First-principles data

Crystal; Space group; System; measured; Method; Remark; Result
NiPSe₃; R3̄; -; -; r2SCAN+D3(BJ); not the ground state; magnetic moment 0.40 μB per atom
AuAsO4; I-4; (100) surface, 6.0 Å film; -; HSE06; -; calculated smallest direct gap 3.470 eV
Al₃Ni₄Hf; P4/mmm; -; -; rev-vdW-DF2; -; density of states within about 0.4 eV of the Fermi level 0.525 states/eV per atom
Au₄Ca₃Ge₂; C2/m; -; -; SOGGA; doubtful: it includes the strain energy of another functional's geometry; formation energy -0.66 eV per atom
Mo₂ZrSe₄Te₂; Cm; sheet, 1L nanosheet; -; LDA; doubtful: the gap is so narrow that the bands may be crossed or inverted; calculated band gap 0.07 eV
Ba2CaPt7B2; C2/m; neutral Pt vacancy (12-fold site), 36-atom cell, from the pure elements; -; HSE06; doubtful: it includes the strain energy of another functional's geometry; formation energy 1.86 eV
GaLi₃Cs₂O₄; Ibam; Na atom occupying a Li lattice site (Na_Li) (site 2 of 2), site fraction 1/12; -; r2SCAN; -; substitution energy 1.11 eV
BaTeI; Immm; (0 1 0) facet, thickness t = 13.0 Å; -; HSE12; -; calculated smallest direct gap 2.499 eV
Cd₂Mg₂STe₃; Cm; (0 1 0) facet, thickness t = 8.9 Å; -; r2SCAN; -; surface energy 0.33 J/m²
TlCuTiTe3; P-1; neutral Te-on-Ti antisite, 36-atom cell, from the pure elements; -; LDA; doubtful: it includes the strain energy of another functional's geometry; formation energy 2.50 eV
Nb₂Ti₅HfN₈; I4/mmm; Fe atom occupying a Ti lattice site (Fe_Ti) (site 1 of 2), doped with 20% iron; -; r2SCAN; doubtful; "density of states within about 0.4 eV of the Fermi level 0.446 states/eV per atom; spin polarisation near the Fermi level -4.05 %; net spin moment of the cell 3.634 μB; largest spin moment on one atom 3.320 μB"
Ir₃Nb; P6₃/mmc; -; Ir3Nb (Pm-3m): volume 14.72 Å³/atom (diffraction); PBEsol; -; volume 14.6 Å³ per atom
Zr₃Hf₂N₄; P3̄m1; -; -; SevenNet-l3i5 (machine-learned potential); doubtful: the cell is unstable against strain in DFT; "shear modulus (Hill average) 97.07 GPa; Young's modulus (Hill average) 253.6 GPa; elastic constant C11 383.4 GPa; elastic constant C12 156.0 GPa; elastic constant C13 148.1 GPa; elastic constant C33 307.1 GPa"
CaTiIr2Ge; I-4m2; (100) surface, 6.0 Å film; -; HSE06; -; density of states within about 0.2 eV of the Fermi level 0.335 states/eV per atom
SnPtMg₂; P4/mmm; -; -; vdW-DF2; without LO-TO splitting; highest zone-center phonon 250 cm⁻¹
Bi₂SSeI₂; -; Br atom occupying an I lattice site (Br_I) (site 2 of 2) in a sheet, site fraction 1/12; -; HISS; doubtful; ionization energy 6.91 eV